Cu2 S3 Si1 (No. 36) by r2SCAN → atomic volume 17.4 Å3/atom
Ga1 La1 Sn1 Y1 (No. 38), keeping the LaYGaAl lattice by r2SCAN → electron-phonon coupling constant λ 0.420, electronic mean free path ℓ at 300 K 3.349 nm
A15 V3Ir, +2.4% isotropic strain within the (111) plane by PET-OMAD-S (machine-learned potential) → lowest zone-centre optic mode frequency (negative when imaginary) 122.5 cm-1
Br4 Cu2 Li1 Tl1 (No. 23) by MS-PBEl → directionally averaged hole effective mass (harmonic mean) 1.882 m_0
Bi1 Br6 Fr1 (No. 148) by mBEEF → E_f -0.89 eV per atom
Ga1 O2 Rb1 (No. 122) by GW (G₀W₀@HSE06) → computed energy gap 5.94 eV
Ge6S2SeTe3 (C2/m) by HSE06 → computed direct gap E_g,dir 0.486 eV
Fe1 Mo1 Ti1 (No. 74) by r2SCAN (remark: without LO-TO splitting) → top zone-centre optical mode 363 cm-1
Cu1 Pt1 Rh2 (No. 65) by HSE03 → DOS near E_F (about ±0.2 eV) 0.983 states/eV per atom, Fermi velocity averaged over the Fermi surface 4.087 10⁵ m/s
Cd1 Ta8 (No. 139) by AM05 → DOS near E_F (about ±0.2 eV) 0.893 states/eV per atom
Cd5 S5 Te1 Zn1 (No. 8) by r2SCAN → E_f -0.68 eV per atom
niobium monoxide (No. 221), +3% equibiaxial strain in (110), other strain components zero by r2SCAN → ⟨d_NN⟩ 2.141 Å, shortest O nearest-neighbour distance 2.141 Å, longest O–neighbour distance in the first coordination sphere 2.172 Å
Br5 Li2 Na1 Tl2 (No. 8) by PBEsol → static dielectric constant 14.4
Al1 N3 Sc2 (No. 164), +1.6% isotropic strain within the (0001) plane by PBEsol → atomic volume 10.5 Å3/atom
Bi4 S3 Sb2 (No. 164) by HSE06+D3(BJ) → computed energy gap 0.73 eV
Al1 B4 N5 (No. 160), pressurized to 20 GPa by PET-OMAD-S (machine-learned potential) → atomic volume 6.4 Å3/atom
silicon carbide (No. 187), -1% [0001] uniaxial strain by MS1 → computed energy gap 2.02 eV [measured: unstrained SiC (4H, P63mc): band gap = 3.26 eV (indirect)]
Ge1 Si4 Sn1 (No. 156), +0.8% [0001] uniaxial strain by r2SCAN (remark: without LO-TO splitting) → top zone-centre optical mode 486 cm-1
CsKH2I4 (I422) by HSE06 → computed energy gap 4.65 eV
Sn2Cd2Se3Te (Pm) by r2SCAN → E_f -0.41 eV per atom
TiZnNi6 (Cmmm) by SevenNet-0 (machine-learned potential) → lowest zone-centre optic mode frequency (negative when imaginary) 114.6 cm-1
ordered Ga0.8Al0.2N (No. 119), pressurized to 2 GPa by PBEsol+D3(BJ) → computed energy gap 2.24 eV [measured: Ga0.8Al0.2N (alloy, P63mc): band gap = 3.81 eV (film, photoluminescence peak)]
GaZn5 (P-3m1) by LDA → atomic volume 14.2 Å3/atom
As1 Ba1 (No. 187) by SG4 (remark: without LO-TO splitting) → top zone-centre optical mode 192 cm-1